Simulation summary

Ni7Au2 (P-31m, #162)
functional: PBEsol
mean density of states in a window of roughly ±0.2 eV centred on E_F: 1.711 states/eV per atom
spin polarization near the Fermi level: -78.69 %
maximum spin magnetic moment on a single atom: 0.605 Bohr magnetons

Mg4CdS3Se2 (R3m, #160)
functional: PBEsol
electron band mass: 0.31 m₀

ZrPdAuTl (F-43m)
functional: OFR2
formation energy from the elements: -0.40 eV per atom

Hg3SeTe2 (Cc, #9)
functional: Stillinger-Weber (force field)
mean atomic volume: 31.7 Å³ per atom

C12H24MnN6O2S4 (P21/c, #14), pressurized to 4 GPa
functional: PBEsol+DMFT
computed band gap E_g: 3.19 eV

HfZrNb2O8 (Cm)
functional: SevenNet-0 (machine-learned potential)
formation energy from the elements: -2.94 eV per atom

wurtzite cadmium monosulfide
functional: HSE06
cell length a: 4.173 Å
unit cell dimension c: 6.780 Å
mass density: 4.693 g/cm^3
average distance from each atom to its closest neighbor: 2.550 Å
shortest bond length from Cd to its first coordination sphere: 2.550 Å
distance from Cd to its farthest first-shell neighbor: 2.556 Å
measured: a = 4.139, c = 6.719 Å (X-ray diffraction), density 4.82 g/cm³ (hexagonal, 298 K)

WPt4Ir3 (I4/mmm, #139)
functional: PET-OMat-S (machine-learned potential)
remark: without LO-TO splitting
highest phonon wavenumber at q = 0 (without LO–TO splitting): 178 1/cm

Ni4SiGe3 (Pm, #6), (010) in-plane biaxial strain of +3%
functional: PBEsol
remark: doubtful
E(ε) − E(0): 9.451 meV per atom

LiLa2AgO2Se2 (P-4m2)
functional: HSE06
mean atomic volume: 19.5 Å³ per atom

Na2Pt4SeS5 (Cm)
functional: PET-OMat-S (machine-learned potential)
lowest zone-centre optic mode frequency (negative when imaginary): 66.06 1/cm

BaPbO2 (P4/mmm, #123), fixed BaCaO2 cell
functional: LDA
computed band gap E_g: 0.24 eV

LuAgPb (P63mc, #186)
functional: r2SCAN
formation energy from the elements: -0.40 eV per atom

MgAgCl3 (R-3, #148)
functional: r2SCAN
computed lowest direct band-gap energy E_dir: 3.683 eV

Mn5Co6Si (Immm, #71)
functional: r2SCAN
magnetic moment per atom: 1.75 μB/atom

C8H6S2 (P21/c, #14)
functional: r2SCAN+rVV10
formation energy from the elements: 0.02 eV per atom